DFT results

[evGW0@r2SCAN] rock-salt yttrium mononitride, -0.5% biaxial strain parallel to (111): theoretical direct gap Eg,dir = 1.320 eV; vs observed: unstrained YN (Fm-3m): smallest direct gap 1.45 eV (powder, optical absorption edge)
[GW (G0W0@r2SCAN)] ordered Na0.8K0.2I (space group R-3m, no. 166), lattice parameters set to Na4AgI5 values: theoretical Eg = 6.10 eV
[HSE06 hybrid DFT] Fe2Co3MnNi2 (space group Cmmm, no. 65) (remark: not the ground state): DOS near EF (about ±0.2 eV) = 0.325 states/eV per atom, degree of spin polarisation around EF = -36.81 %, maximum spin magnetic moment on a single atom = 3.650 Bohr magnetons
[rev-vdW-DF2] SrIn2O4 (strontium indate) (space group C2/m, no. 12) (remark: doubtful: it relaxed to a cell whose proportions differ from the given one's by over 8%): CBM effective mass = 0.22 m₀
[r2SCAN meta-GGA] Sr2W3O8 (space group C2/m, no. 12), -3.6% biaxial strain parallel to (010): DOS near EF (about ±0.4 eV) = 0.105 states/eV per atom, avg. in-plane stress (+ = tension) = -11.28 GPa
[rVV10] C12H14Cl2N2O8 (space group P-1, no. 2): V/N = 10.0 Å³/atom; vs observed: volume 10.17 Å³/atom (120 K, diffraction)
[DFT (PBEsol)] Sc4FeSeS2 (space group P2/m, no. 10): E_f = -1.33 eV/atom
[DFT-LDA] W2MoSe4Te2 (space group P3m1, no. 156): V/N = 21.7 Å³/atom